Ti3MoN2 (Imm2)
functional: r²SCAN
V/N: 12.5 A^3/atom

ZrTiSe4 (P2/m)
functional: LDA
V/N: 21.9 A^3/atom
experiment: volume 23.13 Å³/atom (diffraction)

ZrTiNbN3 (Imm2)
functional: SevenNet-0 (machine-learned potential)
V/N: 11.0 A^3/atom

Pt2GeSi (Pmn21)
functional: SevenNet-l3i5 (machine-learned potential)
V/N: 16.2 A^3/atom

Si2GeC (P-4m2)
functional: GFN1-xTB (tight binding)
V/N: 16.3 A^3/atom

RuPt2Al3 (P2/m)
functional: r²SCAN
V/N: 13.8 A^3/atom

PdPt3SiGe3 (I4mm)
functional: PET-OMAD-S (machine-learned potential)
V/N: 15.3 A^3/atom

Cu3Au-type AuAg3
functional: PET-OMAD-S (machine-learned potential)
V/N: 16.6 A^3/atom

Ni4GeSi3 (Pmm2)
functional: PBEsol
V/N: 11.7 A^3/atom

SnGeO4 (Cmmm)
functional: MACE-MPA-0 (machine-learned potential)
V/N: 11.1 A^3/atom

In2Ga2PSb2As (P1)
functional: PET-MAD-S 1.6+D3(BJ) (machine-learned potential)
V/N: 27.2 A^3/atom

MnP-type platinum monogermanide
functional: PBE
V/N: 16.9 A^3/atom
experiment: volume 16.08 Å³/atom (diffraction)

Co3Cu2 (C2/m)
functional: PBEsol
V/N: 10.8 A^3/atom

Hf3P2S3 (P-62m)
functional: revPBE
V/N: 19.9 A^3/atom

BaSrZrTiO6 (F-43m)
functional: SevenNet-l3i5+D3(BJ) (machine-learned potential)
V/N: 13.6 A^3/atom

gallium(III) nitride (R-3m)
functional: PBEsol
V/N: 11.9 A^3/atom
experiment: GaN (P63mc): volume 11.52 Å³/atom (diffraction)